Calculated properties

Within LDA, hexagonal Y4P2Se3 in P-6m2 is found to have an average volume per atom of 25.3 Å^3/atom. Within LDA, tetragonal ordered Al0.75In0.25 in I4/mmm is found to have an average volume per atom of 18.2 Å^3/atom. Sn2SiGeO8 in Immm was studied in r2SCAN+rVV10, where its average volume per atom equals 10.2 Å^3/atom. trigonal SnO2 in P3_121 was studied in PBEsol, where its average volume per atom equals 16.4 Å^3/atom. When SnO2 (P42/mnm) is measured, the volume is 11.92 Å³/atom (diffraction). ZrCoBi in F-43m was studied in PET-OMat-S (machine-learned potential), where its average volume per atom equals 20.1 Å^3/atom. Within PBE, monoclinic Hf2Sn2S5O3 in Cm is found to have an average volume per atom of 19.8 Å^3/atom. trigonal Te in P3_121 was studied in PBE, where its average volume per atom equals 34.6 Å^3/atom. As measured, Te (P3121) has a volume of 33.94 Å³/atom (diffraction). Within PET-OMAD-S+D3(BJ) (machine-learned potential), wurtzite GeC in P63mc is found to have an average volume per atom of 11.7 Å^3/atom. alpha-Sr2VO4 was studied in MACE-MPA-0 (machine-learned potential), where its average volume per atom equals 13.7 Å^3/atom. When Sr2VO4 (I4/mmm) is measured, the volume is 13.22 Å³/atom (diffraction). Within r2SCAN+D3(BJ), hexagonal InTe in P-6m2 is found to have an average volume per atom of 36.0 Å^3/atom. Measurements on InTe (Fm-3m) find a volume of 29.22 Å³/atom (diffraction). orthorhombic ordered RuP0.5As0.5 in Pmn2_1 was studied in SevenNet-0 (machine-learned potential), where its average volume per atom equals 14.6 Å^3/atom. Within vdW-DF2, triclinic Na6AsPS4Se4 in P1 is found to have an average volume per atom of 25.4 Å^3/atom.